Computed values

WS4 (Pmmm) by HSE06 → computed least direct gap 1.23 eV
MgAs2O4 (P42/mbc) by HSE06 → computed least direct gap 4.16 eV
ordered K0.5Na0.5H (R-3m) by HSE06 → computed least direct gap 4.78 eV
Sr3Ca2SnS6 (P1) by HSE06 → computed least direct gap 2.74 eV
suolunite (Ca2Si2O5(OH)2·H2O) (Fdd2) by HSE06 → computed least direct gap 7.07 eV
Na2Li2CaP2 (R-3m) by HSE06 → computed least direct gap 2.12 eV
Cs3Nb2Br9 (P63/mmc) by HSE06 → computed least direct gap 1.19 eV
KCu2AsS4 (I-42m) by HSE06 → computed least direct gap 1.88 eV
K3NbS4 (I-43m) by HSE06 → computed least direct gap 3.17 eV, density 2.36 g/cm³, energy above competing phases 36 meV/atom
Ca2C3 (C2/m) by HSE06 → computed least direct gap 2.00 eV
MgHgPO4 (P1) by HSE06 → computed least direct gap 4.55 eV
2H-WSeS (P63mc) by HSE06 → computed least direct gap 2.14 eV [observed: WSeS (alloy, P63/mmc): optical gap = 1.77 eV (1 layer, micro-photoluminescence peak)]
half-Heusler LiMgBi by HSE06 → computed least direct gap 0.74 eV [observed: band gap = 0.4 eV (antifluorite type)]
ReAlSi (Cm) by HSE06 → computed least direct gap 1.11 eV
LuInS2 (R-3m) by HSE06 → computed least direct gap 2.60 eV
NaAgY2S4 (R-3m) by HSE06 → computed least direct gap 3.47 eV
chalcopyrite copper thiogallate by HSE06 → computed least direct gap 2.15 eV [observed: band gap = 2.43 eV (chalcopyrite, 300 K)]
CsCu2I3 (Cmcm) by HSE06 → computed least direct gap 3.47 eV, density 4.65 g/cm³, energy above competing phases -8 meV/atom [observed: density = 5.01 g/cm³ (single crystal)]
zinc orthosilicate (I-42m) by HSE06 → computed least direct gap 5.15 eV, density 4.25 g/cm³, energy above competing phases 30 meV/atom [observed: Zn2SiO4 (willemite, R-3): band gap = 5.4 eV, density = 4 g/cm³]
Cu2CdBr4 (I-4) by HSE06 → computed least direct gap 2.34 eV
Nb9O21(PO4) (C2) by HSE06 → computed least direct gap 3.89 eV
BiAuO2 (C2/c) by r²SCAN → computed least direct gap 1.05 eV
Ca2ThSb2I2 (R-3m) by HSE06 → computed least direct gap 1.50 eV
Hg2Nb2O6Se (C2) by HSE06 → computed least direct gap 3.20 eV, computed band gap with spin-orbit coupling 3.03 eV